Calculated properties

[HSE06 hybrid DFT] CrSrO2 [P4/mmm]: magnetic moment per atom = 0.0 μ_B/atom
[HSE06 hybrid DFT] Co3Pd2Ge3 [P3m1]: magnetic moment per atom = 0.6 μ_B/atom
[r2SCAN meta-GGA] CrPd3 [I4/mmm], -1.6% biaxial strain in the (001) plane: magnetic moment per atom = 0.9 μ_B/atom
[HSE06 hybrid DFT] dimanganese trioxide [R-3], -3% biaxial strain in the (0001) plane, other dimensions held: magnetic moment per atom = 1.6 μ_B/atom
[HISS] NiPt2Fe [Pmmm]: magnetic moment per atom = 1.2 μ_B/atom
[DFT-LDA] FeGaO3 [P63/mmc], spins up-up-down-down: magnetic moment per atom = 0.0 μ_B/atom; vs observed: FeGaO3 (orthorhombic Pc2_1n, Pna21): saturation moment per atom 0.09 μB (ceramic, 5 K, vibrating sample magnetometry)
[GAM] NiFe3Si4 [R3], at 2.5 GPa: magnetic moment per atom = 0.3 μ_B/atom
[HSE06 hybrid DFT] CoPrC2 [Cc]: magnetic moment per atom = 0.5 μ_B/atom